Computed values

r2SCAN run on I2Sn [P3m1] finished: calculated min. direct gap = 2.020 eV [measured: I2Sn (layered 2H-PbI2 type (1T) monolayer, P-3m1): band gap = 2.9 eV (monolayer, film, scanning tunnelling spectroscopy)]
PET-MAD-S 1.6 (machine-learned potential) run on Bi2O6SnSr [R3], pressurized to 4 GPa finished: average volume per atom = 14.9 A^3/atom
r2SCAN run on TaRh2 [Cmmm] finished: maximum distance from Ta to its first-shell neighbors = 3.020 Å
r2SCAN run on ordered Hg0.5Cd0.5Te [Cm] finished: crystallographic density D_x = 6.669 g/cm3, mean NN distance = 2.840 Å, length of lattice vector a = 15.40 Å, lattice parameter b = 4.648 Å, unit-cell parameter c = 8.031 Å, cell angle beta (conventional cell) = 100.1 deg
PBEsol run on Co2LaPb2Zr [P-3m1] finished: min. optical phonon freq. at Γ (imag. as negative) = 88.52 1/cm
PET-OMat-S (machine-learned potential) run on SnGe7 [Pmm2] finished: lattice thermal conductivity at 300 K, averaged over x, y and z = 21.16 W/m-K, average lattice thermal conductivity of the isotopically pure crystal at 300 K = 22.78 W/m-K [measured: Ge0.875Sn0.125 (alloy, Fd-3m): thermal conductivity = 5.2 W/(m K) (film, 700 nm, 295 K, Raman thermometry)]
r2SCAN run on B4CaV [P6/mmm], lattice fixed to that of CaNbB4 finished: electrical resistivity at 300 K = 30.5 μΩ-cm
MACE-MPA-0 (machine-learned potential) run on AsTe2Tl [R3m] finished: min. optical phonon freq. at Γ (imag. as negative) = 35.73 1/cm
revTPSS run on ZrPb3O8 [C222] (remark: doubtful: it includes the strain energy of another functional's geometry) finished: heat of formation = -1.46 eV per atom
PBEsol run on BrHIn [Immm] (remark: doubtful) finished: min. optical phonon freq. at Γ (imag. as negative) = -41.93 1/cm
PBEsol run on Hf2In6LaZn3 [C2/m] finished: average volume per atom = 20.8 A^3/atom
r2SCAN run on Ni5PSi [P4/mmm] finished: average volume per atom = 10.9 A^3/atom
r2SCAN run on Be3S5SeZn3 [P3m1] finished: average volume per atom = 17.5 A^3/atom
DD-r²SCANH run on ordered In0.5Al0.5N [Pmn2_1], +1.6% axial strain in the [010] direction finished: calculated min. direct gap = 2.432 eV [measured: In0.5Al0.5N (alloy, wurtzite, P63mc): optical gap = 2.56 eV (film, sputtered on sapphire, degenerate n-type 10^20-10^21 cm-3, Burstein-Moss shifted)]
r²SCAN+D3(BJ) run on Br3Cl4I [Pm] finished: G_H = 4.93 GPa, Young's modulus (Voigt–Reuss–Hill average) = 12.72 GPa, maximum phonon frequency at Γ (simulation cell) = 354.8 1/cm, mixing enthalpy with respect to Cm ICl and Cm BrCl = 10.42 meV atom⁻¹, polycrystalline Poisson's ratio ν (Hill average) = 0.290
PBEsol run on AgAu2Mg2ZnZr2 [P-4m2] finished: heat of formation = -0.45 eV per atom